Calculated properties

SevenNet-0 (machine-learned potential) predicts that CdNiC₂O₆ (R-3) (under biaxial strain of -1% in the (0001) plane) has a volume per atom of 10.5 Å3/atom.
rVV10 gives MoTe₂ (P-6m2) a volume per atom of 28.9 Å3/atom. When MoTe2 (P63/mmc) is measured, the volume is 24.96 Å³/atom (diffraction).
GGA-PBEsol predicts that Sc2Co2MnRuGe4 (C222) (remark: not the ground state) has a volume per atom of 15.2 Å3/atom.
PET-OMat-S (machine-learned potential) predicts that LaSeS (Cm) has a volume per atom of 28.3 Å3/atom.
BEEF-vdW predicts that SrAg₂GaSn (Imm2) has a volume per atom of 25.0 Å3/atom.
GGA-PBEsol predicts that MgCu₂Cd (Fm-3m) has a volume per atom of 15.1 Å3/atom.
rev-vdW-DF2 predicts that Sn₂TaSe₄Te₂ (C2/m) has a volume per atom of 28.1 Å3/atom.
GGA-PBEsol predicts that YFe₂SiP (I4mm) has a volume per atom of 13.9 Å3/atom.
r²SCAN predicts that MgHf2O5 (Cmcm) has a volume per atom of 13.2 Å3/atom.
MACE-MPA-0 (machine-learned potential) predicts that Ta₂CoRu₅ (I4/mmm) has a volume per atom of 14.5 Å3/atom.
PET-OMat-S (machine-learned potential) predicts that MgPdAu₆ (I4/mmm) has a volume per atom of 17.5 Å3/atom.
r²SCAN gives Cu₂Ga₂O₅ (R3m) a volume per atom of 10.8 Å3/atom.
GGA-PBEsol predicts that Ta8Co3C (P422) has a volume per atom of 14.5 Å3/atom.
r²SCAN predicts that CoTe₅ (P2/m) (at 1 gigapascals) has a volume per atom of 28.4 Å3/atom.
GGA-PBEsol gives Li2Cd2PAs (R3m) a volume per atom of 19.3 Å3/atom.
BLYP gives Na₂ZrF₆ (P-62m) a volume per atom of 12.1 Å3/atom. As measured, Na2ZrF6 (P21/c) has a volume of 13.34 Å³/atom (diffraction).
LDA gives Y2AsO2 (I4/mmm) a volume per atom of 17.2 Å3/atom.
SOGGA11 predicts that Ti3Ir2ZnGa2Al (Amm2) has a volume per atom of 15.7 Å3/atom.
r²SCAN gives argutite (GeO₂) a volume per atom of 9.3 Å3/atom. In experiments on GeO2 (P42/mnm), the volume is 9.21 Å³/atom (diffraction).
PET-OMat-S (machine-learned potential) predicts that Mn₂OSe (I-42d) (remark: not the ground state) has a volume per atom of 19.5 Å3/atom.
LDA predicts that Au3Rh (Pm-3m) has a volume per atom of 15.9 Å3/atom.
mBEEF gives Sc₃As₂S (P-3m1) a volume per atom of 19.8 Å3/atom.
rVV10 predicts that Sc₃AsS₂Se₄ (Cm) (uniaxial [010] strain of +1.5%) has a volume per atom of 23.6 Å3/atom.
HSE06 gives Sc3Pd2Zn3Si (P-62m) a volume per atom of 17.2 Å3/atom.